DFT results

DFT (r2SCAN) predicts that a Sb atom occupying a P lattice site in Mg<sub>2</sub>N<sub>3</sub>P (Cmc2<sub>1</sub>) (1 in every 12 substituted) has a unit-cell edge length a of 9.770 angstrom, a length of lattice vector b of 5.672 angstrom, a c lattice constant of 4.768 angstrom, a ⟨d<sub>NN</sub>⟩ (dopant site, 4-fold coordination) of 1.942 angstrom and a relative variation of the volume per atom of 2.123 %. DFT (r2SCAN) gives an Ag atom occupying a Rh lattice site in Cu<sub>2</sub>InRh (P4/mmm) (1 in every 8 substituted) a unit-cell edge length a of 3.827 angstrom, a c lattice constant of 3.906 angstrom, a ⟨d<sub>NN</sub>⟩ (dopant site, 12-fold coordination) of 2.764 angstrom and a relative variation of the volume per atom of 0.842 %. r²SCAN+D3(BJ) predicts that a P atom occupying a Se lattice site (site 2 of 2) in S<sub>3</sub>Se<sub>2</sub>TeZr<sub>3</sub> (P3m1) (doped with 25% phosphorus) has a unit-cell edge length a of 3.721 angstrom, a c lattice constant of 18.45 angstrom, a ⟨d<sub>NN</sub>⟩ (dopant site, 3-fold coordination) of 2.548 angstrom and a relative variation of the volume per atom of -1.323 %. DFT (r2SCAN) gives H substituting for O (site 1 of 4) in TaVO5 (Pnma) (1 in 20) a unit-cell edge length a of 11.87 angstrom, a length of lattice vector b of 5.542 angstrom, a c lattice constant of 6.916 angstrom, a ⟨d<sub>NN</sub>⟩ (dopant site, 2-fold coordination) of 1.986 angstrom and a relative variation of the volume per atom of -1.206 %. DFT (r2SCAN) gives a Ge atom occupying a Mo lattice site in WC-type molybdenum monocarbide (1 in every 18 substituted) a unit-cell edge length a of 2.918 angstrom, a c lattice constant of 2.813 angstrom, a ⟨d<sub>NN</sub>⟩ (dopant site, 6-fold coordination) of 2.281 angstrom and a relative variation of the volume per atom of 0.313 %. DFT (r2SCAN) gives a Bi atom occupying a Ge lattice site (next to 6 Hf and 3 Pd) in GeHfPd (P31m) (1 in every 9 substituted) a unit-cell edge length a of 6.795 angstrom, a c lattice constant of 3.890 angstrom, a ⟨d<sub>NN</sub>⟩ (dopant site, 9-fold coordination) of 2.865 angstrom and a relative variation of the volume per atom of 2.576 %. r²SCAN+D3(BJ) gives a N atom occupying an O lattice site (next to 1 Cd and 3 Sn) in ordered Cd<sub>0.5</sub>Zn<sub>0.5</sub>SnO<sub>2</sub> (Pm) (1 in every 16 substituted) a unit-cell edge length a of 4.728 angstrom, a length of lattice vector b of 3.288 angstrom, a c lattice constant of 7.751 angstrom, a ⟨d<sub>NN</sub>⟩ (dopant site, 4-fold coordination) of 2.180 angstrom and a relative variation of the volume per atom of -0.502 %. DFT (r2SCAN) gives As<sub>3</sub>Ga<sub>7</sub>P<sub>3</sub>Sb (Cm) a unit-cell edge length a of 6.906 angstrom, a length of lattice vector b of 3.990 angstrom and a c lattice constant of 22.96 angstrom. DFT (r2SCAN) gives Ge<sub>6</sub>Ir<sub>7</sub>Y<sub>4</sub> (Im-3m) a unit-cell edge length a of 8.360 angstrom. In the lab, Ge6Ir7Y4 (Im-3m) shows a = 8.324 Å (U4Re7Si6 type). DFT (r2SCAN) gives a Nb atom occupying a Ti lattice site (6-fold site) in CoTi<sub>2</sub> (Fd-3m) (1 in every 16 substituted) a unit-cell edge length a of 11.20 angstrom, a ⟨d<sub>NN</sub>⟩ (dopant site, 6-fold coordination) of 2.511 angstrom and a relative variation of the volume per atom of 0.868 %. DFT (r2SCAN) predicts that SrMg2Rh (R3m) has a unit-cell edge length a of 4.606 angstrom, a c lattice constant of 16.95 angstrom, a calculated density of 3.825 g/cm³, an average nearest-neighbor distance of 2.818 angstrom and a shortest interatomic distance d<sub>min</sub> of 2.663 angstrom. DFT (r2SCAN) gives Cl substituting for Te (site 5 of 6) in ZnCdTe2 (P3m1) (1 in 18) a unit-cell edge length a of 4.452 angstrom, a c lattice constant of 22.24 angstrom, a ⟨d<sub>NN</sub>⟩ (dopant site, 4-fold coordination) of 2.775 angstrom and a relative variation of the volume per atom of -0.151 %. DFT (r2SCAN) predicts that MgS<sub>7</sub>Zn<sub>6</sub> (R3m) has a unit-cell edge length a of 3.834 angstrom and a c lattice constant of 66.00 angstrom. DFT (r2SCAN) predicts that a Mg atom occupying an In lattice site (site 5 of 5) in Al<sub>2</sub>As<sub>4</sub>In<sub>5</sub>N<sub>3</sub> (R3m) (1 in every 15 substituted) has a unit-cell edge length a of 3.847 angstrom, a c lattice constant of 67.67 angstrom, a mean distance between the dopant and the closest atom of 1.992 angstrom and a relative variation of the volume per atom of -1.300 %. DFT (r2SCAN) predicts that Ga<sub>3</sub>Pt<sub>4</sub>SiY<sub>2</sub> (C222) has a unit-cell edge length a of 5.861 angstrom, a length of lattice vector b of 5.862 angstrom and a c lattice constant of 10.46 angstrom. DFT (r2SCAN) predicts that a Bi atom occupying an As lattice site in ordered RhAs<sub>0.5</sub>Sb<sub>0.5</sub> (P2<sub>1</sub>/c) (doped with 12.5% bismuth) has a unit-cell edge length a of 7.530 angstrom, a length of lattice vector b of 6.357 angstrom, a c lattice constant of 5.850 angstrom, a ⟨d<sub>NN</sub>⟩ (dopant site, 6-fold coordination) of 2.735 angstrom and a relative variation of the volume per atom of 2.082 %. DFT (r2SCAN) gives InMg<sub>4</sub>Pd<sub>3</sub> (P4/mmm) a unit-cell edge length a of 4.466 angstrom and a c lattice constant of 6.857 angstrom. DFT (r2SCAN) predicts that AgCu<sub>2</sub>Y<sub>3</sub> (P4/mmm) has a unit-cell edge length a of 3.508 angstrom, a c lattice constant of 10.63 angstrom, a calculated density of 6.367 g/cm³, an average nearest-neighbor distance of 3.027 angstrom and a shortest interatomic distance d<sub>min</sub> of 3.004 angstrom. r²SCAN+D3(BJ) predicts that CdO<sub>3</sub>SnZn (P2<sub>1</sub>/m) has a unit-cell edge length a of 5.036 angstrom, a length of lattice vector b of 4.321 angstrom and a c lattice constant of 7.507 angstrom. DFT (PBEsol) predicts that a Ce atom occupying a Hf lattice site in B1 hafnium(III) nitride (1 in every 16 substituted) has a unit-cell edge length a of 4.533 angstrom, a ⟨d<sub>NN</sub>⟩ (dopant site, 6-fold coordination) of 2.362 angstrom and a relative variation of the volume per atom of 2.086 %. DFT (r2SCAN) gives a Rh atom occupying a Ni lattice site in infinite-layer LaNiO<sub>2</sub> (1 in every 8 substituted) a unit-cell edge length a of 3.965 angstrom, a c lattice constant of 3.370 angstrom, a ⟨d<sub>NN</sub>⟩ (dopant site, 4-fold coordination) of 2.028 angstrom and a relative variation of the volume per atom of 0.826 %. DFT (PBEsol) gives a Cs atom occupying a Ba lattice site in monoclinic Ba<sub>2</sub>BiO<sub>6</sub>Ta (1 in every 6 substituted) a unit-cell edge length a of 10.44 angstrom, a length of lattice vector b of 6.009 angstrom, a c lattice constant of 6.041 angstrom, a ⟨d<sub>NN</sub>⟩ (dopant site, 5-fold coordination) of 3.057 angstrom and a relative variation of the volume per atom of -0.143 %. DFT (PBEsol) predicts that a Fe atom occupying an Au lattice site in Au<sub>2</sub>Nb<sub>3</sub> (I4/mmm) (1 in every 10 substituted) has a unit-cell edge length a of 3.356 angstrom, a c lattice constant of 15.15 angstrom, a ⟨d<sub>NN</sub>⟩ (dopant site, 14-fold coordination) of 2.961 angstrom and a relative variation of the volume per atom of -1.111 %. DFT (r2SCAN) gives Au<sub>2</sub>CuSc<sub>3</sub>Zn<sub>3</sub> (P31m) a unit-cell edge length a of 7.051 angstrom and a c lattice constant of 3.638 angstrom. DFT (PBEsol) predicts that L21 Ag<sub>2</sub>HoIn has a unit-cell edge length a of 6.902 angstrom. When it is measured, a = 6.893 Å (diffraction). DFT (PBEsol) predicts that ordered TlTe<sub>0.5</sub>S<sub>1.5</sub> (Pnma) has a unit-cell edge length a of 7.800 angstrom, a length of lattice vector b of 13.41 angstrom and a c lattice constant of 5.959 angstrom. In the lab, TlTe0.5S1.5 (Pnma) shows a = 8.155, b = 13.526, c = 5.965 Å (293 K, diffraction, on the paper's own axes). DFT (r2SCAN) gives Hf substituting for Pd in L12 Pd3Sn (Pm-3m) (1 in 24) a unit-cell edge length a of 4.026 angstrom, a ⟨d<sub>NN</sub>⟩ (dopant site, 12-fold coordination) of 2.859 angstrom and a relative variation of the volume per atom of 1.306 %. DFT (r2SCAN) predicts that a Hf atom occupying a Fe lattice site in FePt<sub>3</sub> (P4/mmm) (1 in every 8 substituted) has a unit-cell edge length a of 3.911 angstrom, a c lattice constant of 3.881 angstrom, a ⟨d<sub>NN</sub>⟩ (dopant site, 12-fold coordination) of 2.787 angstrom and a relative variation of the volume per atom of 1.335 %. DFT (r2SCAN) predicts that a Cl atom occupying a S lattice site in CHfSZr (P6<sub>3</sub>mc) (1 in every 8 substituted) has a unit-cell edge length a of 3.403 angstrom, a c lattice constant of 12.16 angstrom, a ⟨d<sub>NN</sub>⟩ (dopant site, 6-fold coordination) of 2.740 angstrom and a relative variation of the volume per atom of 0.361 %. hybrid DFT (HSE06) predicts that a Sb atom occupying a S lattice site (next to 1 As and 3 Bi) in AsBi<sub>3</sub>S<sub>6</sub> (Cmc2<sub>1</sub>) (1 in every 24 substituted) has a unit-cell edge length a of 10.78 angstrom, a length of lattice vector b of 14.03 angstrom, a c lattice constant of 7.227 angstrom, a ⟨d<sub>NN</sub>⟩ (dopant site, 4-fold coordination) of 3.096 angstrom and a relative variation of the volume per atom of 3.477 %. DFT (r2SCAN) gives NbVFe2 (P4/mmm) (remark: doubtful) a unit-cell edge length a of 2.963 angstrom and a c lattice constant of 6.232 angstrom. DFT (r2SCAN) predicts that CuMg<sub>14</sub>Nb (P-6m2) has a unit-cell edge length a of 6.228 angstrom and a c lattice constant of 9.928 angstrom.